DFT results

As measured, AlSb (F-43m) has a thermal conductivity of 0.56 W/(cm K) (zincblende, 300 K). We ran PBEsol on AlSb (F-43m) and found that its Tr(κL)/3 at 300 K is 40.76 W m-1 K-1 and its average lattice thermal conductivity of the isotopically pure crystal at 300 K is 41.62 W m-1 K-1.
We ran PET-OMat-S (machine-learned potential) on AlB₂N₃ (Cmc2₁, No. 36) (+1% biaxial strain in the (001) plane) and found that its Tr(κL)/3 at 300 K is 84.55 W m-1 K-1 and its average lattice thermal conductivity of the isotopically pure crystal at 300 K is 88.19 W m-1 K-1.
When Cd₂HgTe₅Zn₂ (R3m, No. 160) is calculated with r2SCAN (remark: doubtful), the Tr(κL)/3 at 300 K is 2.063 W m-1 K-1, the lattice thermal conductivity κL along c at 300 K is 1.274 W m-1 K-1 and the average lattice thermal conductivity of the isotopically pure crystal at 300 K is 2.091 W m-1 K-1.
We ran PET-MAD-S 1.6 (machine-learned potential) on MgZnO2 (Cmmm) (at 1.5 GPa) and found that its Tr(κL)/3 at 300 K is 27.42 W m-1 K-1 and its average lattice thermal conductivity of the isotopically pure crystal at 300 K is 29.22 W m-1 K-1.
When CaGa₂O₄ (Fd-3m, No. 227) is calculated with PET-MAD-S 1.6 (machine-learned potential), the Tr(κL)/3 at 300 K is 6.498 W m-1 K-1 and the average lattice thermal conductivity of the isotopically pure crystal at 300 K is 6.523 W m-1 K-1.
Experiment gives BaF2 (Fm-3m) a thermal conductivity of 11 W/(m K) (single crystal, 300 K). We ran PET-MAD-S 1.6 (machine-learned potential) on frankdicksonite (BaF₂) (started as C2/m) and found that its Tr(κL)/3 at 300 K is 8.718 W m-1 K-1 and its average lattice thermal conductivity of the isotopically pure crystal at 300 K is 8.743 W m-1 K-1.
Experiment gives unstrained SiO2 (P42/mnm) a thermal conductivity of 80 W/(m K) (single crystal, 295 K, time-domain thermoreflectance). We ran PET-OMAD-S+D3(BJ) (machine-learned potential) on stishovite (SiO2) (P42/mnm) (-3% uniaxial strain along [100]) and found that its Tr(κL)/3 at 300 K is 101.6 W m-1 K-1, its lattice contribution to the thermal conductivity normal to the c axis at 300 K is 86.03 W m-1 K-1, its lattice thermal conductivity κL along c at 300 K is 132.7 W m-1 K-1 and its average lattice thermal conductivity of the isotopically pure crystal at 300 K is 104.3 W m-1 K-1.
As measured, SZn (cubic, F-43m) has a thermal conductivity of 27 W/(m K) (single crystal, undoped). As measured, unstrained SZn (sphalerite, F-43m) has a thermal conductivity of 26.6 W/(m K). As measured, unstrained SZn (zincblende, F-43m) has a thermal conductivity of 26.5 W/(m K) (273 K). We ran PET-MAD-S 1.6 (machine-learned potential) on cubic SZn (-1% biaxial strain in the (111) plane) and found that its Tr(κL)/3 at 300 K is 46.37 W m-1 K-1, its lattice contribution to the thermal conductivity normal to the c axis at 300 K is 43.87 W m-1 K-1, its lattice thermal conductivity κL along c at 300 K is 51.36 W m-1 K-1 and its average lattice thermal conductivity of the isotopically pure crystal at 300 K is 54.32 W m-1 K-1.
As measured, Lu2O5Si (monoclinic C, C2/c) has a thermal conductivity of 5.3 W/(m K) (single crystal). As measured, Lu2O5Si (monoclinic, C2/c) has a thermal conductivity of 4.9 W/(m K) (single crystal, 303 K, undoped). When Lu₂O₅Si (I4₁/amd, No. 141) is calculated with PET-MAD-S 1.6 (machine-learned potential), the Tr(κL)/3 at 300 K is 4.392 W m-1 K-1, the lattice contribution to the thermal conductivity normal to the c axis at 300 K is 5.132 W m-1 K-1, the lattice thermal conductivity κL along c at 300 K is 2.913 W m-1 K-1 and the average lattice thermal conductivity of the isotopically pure crystal at 300 K is 4.398 W m-1 K-1.
We ran PET-OMat-S (machine-learned potential) on Mg₂SSe (P-4m2, No. 115) (4 + 4 superlattice) and found that its Tr(κL)/3 at 300 K is 10.98 W m-1 K-1, its lattice contribution to the thermal conductivity normal to the c axis at 300 K is 12.95 W m-1 K-1, its lattice thermal conductivity κL along c at 300 K is 7.050 W m-1 K-1 and its average lattice thermal conductivity of the isotopically pure crystal at 300 K is 11.54 W m-1 K-1.
When BeSe₂Zn (Pmn2₁, No. 31) is calculated with r2SCAN, the Tr(κL)/3 at 300 K is 17.23 W m-1 K-1 and the average lattice thermal conductivity of the isotopically pure crystal at 300 K is 18.50 W m-1 K-1.
Experimentally, unstrained CdSe (hexagonal, P63mc) has a thermal conductivity of 6.9 W/(m K) (single crystal, along c). Experimentally, unstrained CdSe (hexagonal, point group 6mm, P63mc) has a thermal conductivity of 6.2 W/(m K) (single crystal, in the basal plane, 293 K). Experimentally, unstrained CdSe (wurtzite, P63mc) has a thermal conductivity of 0.09 W/(cm K) (300 K). We ran PET-OMat-S (machine-learned potential) on zinc-blende CdSe (-0.8% uniaxial strain along [111]) and found that its Tr(κL)/3 at 300 K is 9.872 W m-1 K-1, its lattice contribution to the thermal conductivity normal to the c axis at 300 K is 9.859 W m-1 K-1, its lattice thermal conductivity κL along c at 300 K is 9.899 W m-1 K-1 and its average lattice thermal conductivity of the isotopically pure crystal at 300 K is 10.16 W m-1 K-1.